DFT results

r²SCAN+rVV10 run on MnNaRb2F6 (space group I4/mmm) finished: largest atomic spin magnetic moment = 3.431 μB
SOGGA11-X run on Mo2Zn3O9 (space group P2_1/m), bismuth substitutional on zinc (site 2 of 3), 1 of 6 replaced (remark: doubtful: differences from other cells or methods may come from unequal k-meshes, smearings or other settings) finished: largest atomic spin magnetic moment = 0.442 μB
HSE06 hybrid DFT run on RuSnSr2O6 (space group C2/m) finished: largest atomic spin magnetic moment = 1.582 μB
EV93 run on CoC4N2H4Cl2 (space group Cmmm), 2D sheet, 1L finished: largest atomic spin magnetic moment = 2.565 μB
N12-SX run on NiBa2B2O6(100) surface (space group C2/m), t_film = 12.3 Å finished: largest atomic spin magnetic moment = 1.760 μB
HSEsol run on Ni5Si (space group Cmmm), neutral nickel vacancy (site 2 of 3), supercell size: 36 atoms finished: largest atomic spin magnetic moment = 0.801 μB
HSE06 hybrid DFT run on L12 Fe3Pt (space group Pm-3m) finished: largest atomic spin magnetic moment = 3.314 μB; vs experiment: ordered moment 2.7 μB (for Fe)
TASK run on AgFeKF6 (space group C2), neutral fluorine vacancy (site 3 of 3), supercell size: 27 atoms finished: largest atomic spin magnetic moment = 4.355 μB
BEEF-vdW run on NiSiO3(001) surface (space group C2/c), t_film = 4.9 Å finished: largest atomic spin magnetic moment = 1.618 μB
r2SCAN meta-GGA run on RuPdF6(10-10) surface (space group R-3), t_film = 5.8 Å finished: largest atomic spin magnetic moment = 1.650 μB
HSE06 hybrid DFT run on Mn4GeS8(001) surface (space group F-43m), t_film = 4.6 Å finished: largest atomic spin magnetic moment = 4.028 μB
DFT-LDA run on NiPtBa2(11-20) surface (space group R3m), t_film = 8.6 Å (remark: doubtful: the smearing may have much effect on the result) finished: largest atomic spin magnetic moment = 0.001 μB
PBEsol+U run on VBaF6 (space group R-3) finished: largest atomic spin magnetic moment = 0.972 μB
r2SCAN meta-GGA run on Sc2CrSbO8 (space group Cmmm) finished: largest atomic spin magnetic moment = 1.059 μB
r²SCAN+D3(BJ)-ATM run on MoCs2Cl4Br2 (space group I4/mmm) finished: largest atomic spin magnetic moment = 1.500 μB
HSE06 hybrid DFT run on InCdTiCl6 (space group P312) finished: largest atomic spin magnetic moment = 0.882 μB
DFT-LDA run on AuSi15C16 (space group Cm) (remark: doubtful: the moment doesn't fit the electron count, so bands are partly filled on this k-mesh) finished: largest atomic spin magnetic moment = 0.461 μB
rVV10+SOC run on PuBr3 (space group Cmcm) finished: largest atomic spin magnetic moment = 4.729 μB, largest orbital moment magnitude on any atom = 2.983 μB
DFT-LDA run on Hg5SSeTe3 (space group Cm), neutral mercury vacancy (next to 4 Te), supercell size: 30 atoms finished: largest atomic spin magnetic moment = 0.000 μB
mBJ run on NiSrBaF6 (space group P3m1) finished: largest atomic spin magnetic moment = 1.846 μB
r2SCAN meta-GGA run on CrScSr3O6 (space group R-3c) (remark: not the ground state) finished: largest atomic spin magnetic moment = 2.500 μB
PBEsol+SOC run on alpha-Gd2S3(001) surface, t_film = 7.5 Å finished: largest atomic spin magnetic moment = 6.748 μB, largest orbital moment magnitude on any atom = 0.032 μB
r2SCAN meta-GGA run on RaB2PbO6 (space group R-3), neutral hydrogen interstitial defect, supercell size: 40 atoms (remark: doubtful: two programs disagree under PBEsol) finished: largest atomic spin magnetic moment = 0.713 μB
TASK run on MnMoAs(110) surface (space group F-43m), t_film = 11.9 Å (remark: doubtful) finished: largest atomic spin magnetic moment = 3.648 μB
PBEsol+SOC run on UAsTe (space group P4/nmm), (100) surface, 4.1 Å film (remark: doubtful) finished: largest atomic spin magnetic moment = 0.735 μB, largest orbital moment magnitude on any atom = 1.520 μB
PBEsol+SOC run on HCoOCl (space group P6_3mc) finished: largest atomic spin magnetic moment = 2.571 μB, largest orbital moment magnitude on any atom = 0.149 μB
GGA-PBEsol run on RbBrF2 (space group P6_3/mmc), tellurium substitutional on bromine, 1 of 8 replaced (remark: doubtful: two programs disagree under PBEsol) finished: largest atomic spin magnetic moment = 0.434 μB
vdW-DF-C09 run on AlFeF6 (space group R-3) finished: largest atomic spin magnetic moment = 4.161 μB
PBEsol+SOC run on AlGa3PAs3 (space group P3m1), neutral gallium vacancy (next to 3 As and 1 P), supercell size: 32 atoms finished: largest atomic spin magnetic moment = 0.207 μB, largest orbital moment magnitude on any atom = 0.002 μB
r²SCAN+rVV10 run on MnCa2I6 (space group P-31m), 2D sheet, 2 ML finished: largest atomic spin magnetic moment = 4.656 μB
PBEsol+D3(BJ) run on BaSi2TeO8 (space group C2/m), aluminum substitutional on silicon, 1 of 6 replaced (remark: doubtful: differences from other cells or methods may come from unequal k-meshes, smearings or other settings) finished: largest atomic spin magnetic moment = 0.438 μB
HSE06 hybrid DFT run on CoAgF4(010) surface (space group Cmmm), t_film = 10.9 Å (remark: not the ground state) finished: largest atomic spin magnetic moment = 3.269 μB